Computed values

Boltzmann equation in r²SCAN, with Mo's mass set to 24.3 predicts that Mg3MoN4 (space group Pmn21) (temperature: 300, mass of: Mo, mass: 24.3) has a share of the lattice thermal conductivity that is tunnelling between modes at 300 K by the Boltzmann equation in r2SCAN, with one element's mass changed of 0.79 %, a share of the heat-carrying phonons' scattering that is by four-phonon collisions at 300 K by the Boltzmann equation in r2SCAN, with one element's mass changed of 2.9 %, a free path beyond which half of the heat is carried at 300 K by the Boltzmann equation in r2SCAN, with one element's mass changed of 128.7 nm, a lattice thermal conductivity along a at 300 K by the Boltzmann equation in r2SCAN, with one element's mass changed of 41.28 W/(m K), a lattice thermal conductivity along b at 300 K by the Boltzmann equation in r2SCAN, with one element's mass changed of 37.27 W/(m K) and a lattice thermal conductivity along c at 300 K by the Boltzmann equation in r2SCAN, with one element's mass changed of 43.33 W/(m K).
ensemble Monte Carlo (on r²SCAN's valleys corrected by HSE06, with an input set by hand) predicts that strontium thiogallate (space group Cccm) (bands: hse06, direction: fastest, kelvin: 300, field: 100, length: 50, height: 0.02) (remark: with an input chosen by hand) has an electron mobility along the field by Monte Carlo of 55 cm²/(V s).
r²SCAN+rVV10 predicts that the (010) face of K2Si2S5 (space group C2/c) has a surface energy of 0.25 J/m².
Boltzmann equation in PET-OMAD, on a structure that the potential relaxed and DFT didn't gives α-GeSe (space group Pnma) (temperature: 300) a mean lattice thermal conductivity at 300 K by the Boltzmann equation in a learned potential of 2.27 W/(m K), a lattice thermal conductivity in its best direction at 300 K by the Boltzmann equation in a learned potential of 3.99 W/(m K), a lattice thermal conductivity in its worst direction at 300 K by the Boltzmann equation in a learned potential of 0.86 W/(m K), a ratio of the best direction's lattice thermal conductivity to the worst's at 300 K by the Boltzmann equation in a learned potential of 4.62, a mean lattice thermal conductivity with one isotope of each element at 300 K by the Boltzmann equation in a learned potential of 2.32 W/(m K) and a mean width of the phonons, as a share of their frequency, at 300 K by the Boltzmann equation in a learned potential of 1.90 %. In the lab, GeSe (Pnma) shows a thermal conductivity of 2.5 W/(m K) (300 K).
r²SCAN gives CaAgGa (space group Pnma) a net moment of 0.00 μB per atom.
isotropic Eliashberg theory in r²SCAN predicts that VNb2C2 (space group R-3m) has a superconducting temperature by isotropic Eliashberg theory of 0.5 K.
r²SCAN gives CuPtHf2 (space group P2_1/m) a density of 14.33 g/cm³, an energy above competing phases of 3 meV/atom, a cohesive energy of 6.27 eV/atom and a states at Fermi level of 0.57 per eV per atom.
r²SCAN+U with the gap of HSE06, with independent particles gives copper(II) chromate (space group Cmcm) a film's extinction coefficient k at 193 nm of 1.37 and a film's refractive index n at 193 nm of 2.18.
r²SCAN+U predicts that Mn6Sr12O23 (space group P-1) has a density of 5.34 g/cm³ and an energy above competing phases of 6 meV/atom.
PBEsol gives the (221) face of B20 iron monosilicide (NM calculation) (remark: may be polar) a surface energy of 2.97 J/m².
r²SCAN predicts that NaScO2 (space group R-3m) has a volume of 14.1 Å³ per atom. Experiment gives it a volume of 11.77 Å³/atom (diffraction).
a fit to the RPA's screening (on r²SCAN's bands) gives ZrCuSiAs-type LaZnAsO (space group P4/nmm) an inverse range of the screening of 1.30 Å⁻¹.